Compound	Space group	System	Theory	Remark	Result	measured
w-BN	P63mc	uniaxially strained by +2.4% along [11-20]	GFN1-xTB (tight binding)	-	calculated smallest direct gap 9.223 eV	BN (hexagonal (h-BN), P63/mmc): smallest direct gap = 6.4 eV (film, 300 K, photocurrent spectroscopy)
SnSi5	I-4m2	-	DFT-PBEsol	-	lowest optical phonon at the zone centre (negative if imaginary) 80.76 cm⁻¹; mean lattice thermal conductivity at 300 K 36.84 W/(m K); lattice thermal conductivity across the c axis at 300 K 42.78 W/(m K); mean lattice thermal conductivity at 300 K with a single isotope of each element 39.86 W/(m K)	-
SrSb2HfO6	R3	-	MACE-MPA-0 (machine-learned potential)	-	shear modulus (Hill average) 19.06 GPa; Young's modulus (Hill average) 50.15 GPa; elastic constant C11 102.6 GPa; elastic constant C12 58.06 GPa; elastic constant C13 17.81 GPa; elastic constant C33 54.60 GPa	-
NaCdIrH6	F-43m	-	DFT-PBEsol	without LO-TO splitting	highest zone-center phonon frequency 2085 cm⁻¹	-
Pb2SnSe2Te	P-3m1	biaxial ε∥ = +4.5%, (10-10) plane	DFT-PBEsol	-	lowest optical phonon at the zone centre (negative if imaginary) -51.38 cm⁻¹	-
In3Ga2P2Sb3	R3m	-	DFT-PBEsol	-	lowest optical phonon at the zone centre (negative if imaginary) 25.88 cm⁻¹	-
TiSn	P63/mmc	-	SOGGA	doubtful: it relaxed to a cell whose proportions differ from the given one's by over 8%	formation energy -0.17 eV per atom	-
AlInGa2S4Se2	P1	-	vdW-DF2	-	energy of mixing from InGaS2Se and AlGaS2Se in the Cm structure -0.723 meV/atom	-
GaAl2N3	I-4m2	-	vdW-DF3-opt2	-	calculated band gap 3.22 eV	GaAl2N3 (alloy, P63mc): band gap = 4.87 eV (film, optical transmittance and reflectance)
AuAlS2	P2/c	+2.25% uniaxial strain along [001], other dimensions held	N12	-	energy relative to the unstrained cell 3.386 meV/atom; uniaxial stress, positive in tension 2.905 GPa	-
CuCd2InSe4	Cm	biaxial ε∥ = -1%, (010) plane	SevenNet-0 (machine-learned potential)	-	volume 27.5 Å³ per atom	-
PdAu2	C2/m	-	DFT-PBEsol	-	density of states within about 0.2 eV of the Fermi level 0.376 states/eV per atom	-
Pb3Mg2Se2Te3	Imm2	-	DFT (r2SCAN)	-	volume 29.5 Å³ per atom	-
half-Heusler TiPtGe	F-43m	ε_biax = +3% in the (110) plane, all other strains zero	optB86b-vdW	-	energy relative to the unstrained cell 33.05 meV/atom; mean in-plane stress, positive in tension 9.301 GPa	-
SbSAt	P21/m	-	DFT-PBEsol	-	bulk modulus 13 GPa	-
zircon-type LaVO4	-	-	rSCAN	doubtful: it includes the strain energy of another functional's geometry	formation energy -3.34 eV per atom	-